{"formula": "Hf2Pt9Cd", "sg": "P4/mmm", "xc": "r²SCAN", "magnetization M [μB per atom]": 0.00}
{"formula": "ZrFeIr (100) surface", "sg": "Imma, #74", "xc": "r²SCAN", "surface formation energy [J m⁻²]": 2.41}
{"formula": "In2ZrSe3", "sg": "P21/m, #11", "xc": "DD-r2SCANH with spin-orbit coupling", "lowest direct band-to-band transition energy minus band gap in DD-r2SCANH [eV]": 0.06}
{"formula": "YTaGe", "sg": "P4/nmm", "case": "neutral Ta vacancy", "xc": "r²SCAN", "change in total cell magnetization due to one vacancy [μ_B]": -1.11}
{"formula": "KCaAsO4", "sg": "R-3", "xc": "r2SCAN+U, scaled to measurement", "photoluminescence (PL) emission energy of divalent manganese from r2SCAN with a Hubbard U correction [eV]": 1.94}
{"formula": "Sc2AsS", "sg": "R-3m", "case": "temperature: 1800", "xc": "PET-MAD, by classical dynamics", "average coefficient of linear thermal expansion between 300 K and 1800 K from MD simulations using a universal machine-learning potential [10⁻⁶/K]": 14.5}
{"formula": "GaAl2P3", "sg": "Cc, #9", "xc": "r2SCAN+rVV10", "shear modulus of elasticity [GPa]": 53, "modulus of elasticity [GPa]": 133}
{"formula": "Cd2SnO4", "sg": "Pbam", "case": "(010) surface", "xc": "r²SCAN", "ΔE_H* (anion site) [eV]": -0.49}
{"formula": "Ti5CuSb2", "sg": "I4/mcm, #140", "xc": "r²SCAN", "theoretical density [g/cm^3]": 6.53, "decomposition energy (negative if stable) [meV atom⁻¹]": 17, "E_coh [eV per atom]": 4.50, "DOS at the Fermi level [per eV per atom]": 0.81}
{"formula": "ThWSi2 (010) surface", "sg": "Pnma, #62", "xc": "r2SCAN+rVV10", "surface formation energy [J m⁻²]": 1.79}
{"formula": "La3Cu28NbO48", "sg": "P1, #1", "xc": "r2SCAN+U", "atomic volume [Å3/atom]": 9.7}
{"formula": "AgIn5Se4S4", "sg": "P-42m, #111", "xc": "r2SCAN+rVV10", "theoretical density [g/cm^3]": 4.98, "decomposition energy (negative if stable) [meV atom⁻¹]": 36, "E_coh [eV per atom]": 3.45}
{"formula": "Cu2SnTeS2", "sg": "Imm2, #44", "xc": "HSE", "calculated smallest valence-to-conduction band separation at the same k-point [eV]": 0.82, "calculated fundamental gap including spin–orbit effects [eV]": 0.81}
{"formula": "Hf3Ge", "sg": "P42/n, #86", "xc": "revTPSS", "atomic volume [Å3/atom]": 19.7}
{"formula": "Sr4Bi6O19", "sg": "I23, #197", "case": "Li in an interstitial position", "xc": "r²SCAN", "V(host + one Li atom) − V(host) [Å³]": 11.2, "difference in total cell magnetic moment (with minus without one interstitial Li atom) [μ_B]": 0.00}
{"formula": "SrHgCd2", "sg": "Cmcm, #63", "case": "H in an interstitial position", "xc": "r²SCAN", "H binding energy (one added atom) [eV]": -0.13, "V(host + one H atom) − V(host) [Å³]": 8.8, "difference in total cell magnetic moment (with minus without one interstitial H atom) [μ_B]": 0.00}
{"formula": "Ba2SnTe3 (100) surface", "sg": "Pnma, #62", "xc": "r2SCAN+rVV10", "surface formation energy [J m⁻²]": 0.43}
{"formula": "Dy2Co2Ga", "sg": "Immm", "xc": "r²SCAN", "formation energy per atom [eV per atom]": -0.35}
{"formula": "Ir2GaGe2 (01-11) surface", "sg": "P-3m1, #164", "xc": "r²SCAN", "surface formation energy [J m⁻²]": 0.86}
{"formula": "dmitryivanovite (calcium monoaluminate)", "case": "Zn replacing Al", "xc": "the study of a defect (r2SCAN, along one configuration coordinate)", "full width at half height of the defect luminescence band at 300 K [eV]": 0.80, "HR factor of the defect": 27.5}
{"formula": "La2InTe", "sg": "R-3m, #166", "xc": "r2SCAN+rVV10", "theoretical density [g/cm^3]": 6.26, "decomposition energy (negative if stable) [meV atom⁻¹]": 103, "E_coh [eV per atom]": 4.56, "DOS at the Fermi level [per eV per atom]": 0.52}
{"formula": "Ca2Mo3O8", "sg": "P-1, #2", "xc": "r2SCAN+U+rVV10", "formation energy per atom [eV per atom]": -2.47}
{"formula": "TiFe31Pd32", "sg": "I4/mmm, #139", "xc": "r²SCAN", "magnetization M [μB per atom]": 1.68}
{"formula": "ScTa(AsO4)2(SO4)", "sg": "Cc, #9", "xc": "r²SCAN", "calculated bandgap [eV]": 4.04}
{"formula": "La2Pd3Au4 (001) surface", "sg": "Fmmm, #69", "xc": "r²SCAN", "surface formation energy [J m⁻²]": 1.01}
{"formula": "MoCr2C (112) surface", "sg": "Cmcm, #63", "case": "nonmagnetic calculation", "xc": "r²SCAN", "vacuum work function [eV]": 4.58}
{"formula": "3R-NbS2", "sg": "R3m", "measured": "bulk modulus = 57 GPa (3-layer polytype, powder X-ray diffraction in a diamond anvil cell to 14 GPa)", "xc": "r2SCAN+rVV10", "bulk modulus B_0 [GPa]": 51}
{"formula": "honeycomb sodium iridate (10-1) surface", "xc": "r²SCAN", "surface formation energy [J m⁻²]": 0.94}
{"formula": "DyRhH2 (101) surface", "sg": "P4/mmm, #123", "xc": "the study of adsorption in the RPA (on RPBE's orbitals and structures)", "ΔE_RPA(top − best non-top site) for CO [eV]": 0.12}
{"formula": "Lu2Co12P7", "sg": "P-6, #174", "measured": "saturation moment per atom = 0.19 μB", "xc": "r²SCAN", "largest atom-resolved magnetic moment [μ_B]": 1.24, "μ_0M [T]": 0.31, "absolute DOS spin polarization at E_F [%]": 27, "energy by which FM order is favored over the best competing order [meV per magnetic atom]": 11}
{"formula": "Er3InN", "sg": "Pm-3m", "case": "(110) surface", "xc": "r²SCAN", "vacuum work function [eV]": 2.81}
{"formula": "Ba4Nb2WO12", "sg": "R-3m, #166", "xc": "HSE", "calculated bandgap [eV]": 4.09}